Simulation summary

stannite Cu2CdSiTe4 [I-42m], -2% uniaxial strain along [100] by PET-MAD-S 1.6 (machine-learned potential) (remark: without LO-TO splitting) → highest zone-center phonon frequency 346 cm-1
YGa2Si2 [P-3m1] by AM05 → volume 19.5 Å³/atom
rhombohedral SnGeSeTe [R3m, No. 160], +1.5% biaxial strain in the (0001) plane by BEEF-vdW → volume 30.5 Å³/atom
tetragonal InAlP$_2$ [P$\bar{4}$m2, No. 115], -1.5% biaxial strain in the (100) plane by r²SCANh → theoretical smallest direct gap 2.062 eV; vs experiment: In0.5Al0.5P (zincblende random alloy, F-43m): smallest direct gap = 2.6 eV (film, low-temperature optical absorption)
rhombohedral BaGeO$_3$ [R$\bar{3}$, No. 148], +1% biaxial strain in the (11-20) plane by PBEsol → lowest optical phonon at the zone centre (negative if imaginary) 88.53 cm⁻¹, mean electronic relative permittivity 4.211, long-wavelength refractive index (mean over directions) 2.052; vs experiment: unstrained BaGeO3 (hexagonal): refractive index = 1.678 (at 589 nm, least principal value)
orthorhombic TaTiAu$_8$ [Cmmm, No. 65] by PET-OMAD-S (machine-learned potential) → shear modulus (Hill average) 30.82 GPa, Young's modulus (Hill average) 86.99 GPa, Poisson's ratio (Hill average) 0.411, longitudinal speed of sound in a polycrystal 3.390 km/s, transverse speed of sound in a polycrystal 1.316 km/s, elastic Debye temperature 173.3 K
orthorhombic ZrV$_2$CN$_2$ [Imm2, No. 44], on the lattice of ZrNb2CN2 by HSE06 → theoretical band gap 0.00 eV
monoclinic Fe$_8$CoNi$_3$ [C2/m, No. 12] by PBEsol → formation energy 0.06 eV/atom